Calculated properties

DFT (r2SCAN) predicts that TiSe (space group P63/mmc) has a volume of 17.2 Å³ per atom. As measured, it has a volume of 17.06 Å³/atom (diffraction).